DFT results

crystal, space group, system, measured, theory, net magnetization [μ_B/atom]
CoCaSi2O6 pyroxene, -, uniaxial [010] strain of +2%, -, DFT-PBEsol, 0.30
Ga2FeS4, -, "isolated sheet, both in-plane lattice constants changed by +0.75%", -, PBE+rVV10L, 0.55
tetragonal Mn6Sr3Si2, I-42m, -, -, DFT-PBE, 0.00
monoclinic Ga2Ni2BaO7, C2/c, -, -, DFT-r2SCAN, 0.00
tetragonal Ni2PdCo2Fe5, P4/mmm, at 6 GPa, -, DFT-PBE, 1.87
ScMnNi4In2, R-3m, -, -, DFT-PBE, 0.53
MnPd, Pm-3m, on the lattice of MnHg, -, DFT-PBE, 0.00
LiNiO2, C2/m, -, -, DFT-PBE, 0.25
rhombohedral NiCrC2O6, R-3, -, -, vdW-DF-cx, 0.20
PtCoAl2, P4/mmm, -, -, DFT (LDA), 0.15
trigonal Sn2VS6, P-3m1, -, -, DFT-PBE, 0.11
orthorhombic NiCoMn2, Pmmm, "(010) biaxial strain, ε = +2.4%", -, DFT-r2SCAN, 0.32
orthorhombic NiPdPtFe, Pmmm, "-3.6% (010) biaxial strain, out-of-plane dimension fixed", -, DFT-PBE, 1.16
orthorhombic MnY2BaO5, Immm, uniaxial [100] strain of +0.8%, -, DFT-PBEsol, 0.46
trigonal Cr3YNaO8, P3m1, -, -, DFT-r2SCAN, 0.46
tetragonal BiCr2Ba5O10, I4/mmm, -, -, PBE+U, 0.28
MnNi2Si, Fm-3m, -, -, DFT-PBE, 0.94
Ba2FeMoSe6, I4/m, -, -, r2SCAN+rVV10, 0.55
tetragonal TaVO4, I-4m2, "(110) biaxial strain, ε = -2%", -, DFT-PBE, 0.32
FePt3, P4/mmm, -, "Fe0.25Pt0.75 (alloy, Fm-3m): saturation moment per atom = 0.94 μB (4.2 K, magnetization)", SCAN, 0.00
BaCr2Sb2S, P4/mmm, -, -, DFT-PBEsol, 1.15
cubic ReScCaSrO6, F-43m, -, -, DFT-PBEsol, 0.07
V2SSe3, P3m1, "+2% biaxial strain in the (0001) plane, other dimensions held", -, DFT-PBE, 0.28
trigonal VMoS4, P-3m1, -, -, DFT-PBE, 0.11
tetragonal Ru2LaKO6, I-42m, "(001) biaxial strain, ε = +1.5%", -, DFT (LDA), 0.20
MnFeNi6, P4/mmm, -, -, WC, 1.22
rhombohedral Co3RuSi4, R3, "(0001) biaxial strain, ε = +2%", -, r2SCAN+rVV10, 0.27
cubic Ru2MnSi, Fm-3m, at the lattice parameters of MnCo2Si, -, SCAN, 0.75
cubic Ga4Ni4Eu3, I-43m, -, -, PBE+U, 1.94
tetragonal Co2Fe2N, P4/mmm, -, -, WC, 1.55
orthorhombic Ru3Co5Si2Ge2, Pmm2, -, -, DFT-PBE, 0.10
monoclinic V2Rb2O5F2, C2/c, -, -, DFT-r2SCAN, 0.00